Simulation summary

We ran PBEsol on Co3 Ge2 Mn1 (space group P-3m1) and found that its mean spin polarisation of a current that phonons alone scatter is 94 %, its largest spin polarisation along any direction of a current that phonons alone scatter is 95 %, its size of the mean spin polarisation of a current that phonons alone scatter is 94 % and its phonon-limited resistivity at 300 K along the best direction is 17.88 μΩ cm. When Cu2HgSiSeS3 (space group Cm) is calculated with strained cells' levels (r²SCAN, without spin-orbit coupling), the electrons' deformation potential is 5.3 eV. When In2Mo3O12 (space group Pbcn) is calculated with r²SCAN+U, the formation energy is -1.95 eV per atom. We ran PBEsol on the Al1 Pd6 V1 (111) surface (space group P4/mmm) and found that its surface energy is 2.05 J/m². When Sr3Sc4O9 (space group R3) is calculated with HSE06, the calculated least direct gap is 5.17 eV, the density is 4.46 g/cm³ and the energy above competing phases is 37 meV/atom. We ran r²SCANh, of the electrons alone, at long wavelengths on O4 Y2 (space group P-3m1) and found that its birefringence is 0.042 and its refractive index is 1.887. When MgZnS2 (space group I-42d) is calculated with r²SCAN+rVV10, the hole mass in the heaviest direction is 1.14 mₑ, the holes' distance to the next band at their edge is 0.01 eV, the holes' least distance to the next band, among the states near their edge is 0.00 eV and the distance from the holes' edge to the other spin's is 0.00 eV. When a (100)-oriented surface of K2AlF5 (dipotassium pentafluoroaluminate) (space group P4/mmm) is calculated with r²SCAN+rVV10 (remark: may be polar), the surface energy is 1.40 J/m². We ran r2SCAN on Ni3 Si2 Y1 (space group C2/m) (remark: the magnetic order is undecided) and found that its magnetic moment is 0.05 μB per atom. When Ca3WO6 (tricalcium tungstate) (space group R-3) is calculated with r²SCAN+rVV10, the volume is 13.7 Å³ per atom. Measurements on Ca3WO6 (P21/c) find a volume of 12.91 Å³/atom (diffraction). When N4 Sc3 Ti2 (space group C2/m) is calculated with r2SCAN, the magnetic moment is 0.00 μB per atom. When Au2 O10 Se3 (space group Cmc21) is calculated with HSE06+D3, the volume is 14.6 Å³ per atom. We ran phonons at Γ and the response to a field (r²SCAN) on wurtz-stannite Li2CdSnS4 and found that its static permittivity, as AMSET was given it is 7.5 and its polar phonon's effective energy is 36 meV. When the Nb2 Ni1 Si2 (112) surface (space group Immm) (spin-unpolarized) is calculated with r2SCAN, the surface energy is 2.36 J/m². We ran HSE06 on GeTa2O6 (space group C2/c) and found that its calculated least direct gap is 3.46 eV, its calculated band gap with spin-orbit coupling is 3.40 eV, its density is 7.76 g/cm³ and its energy above competing phases is 27 meV/atom. When NaMgAu (space group Pnma) is calculated with r2SCAN, the magnetic moment is 0.00 μB per atom.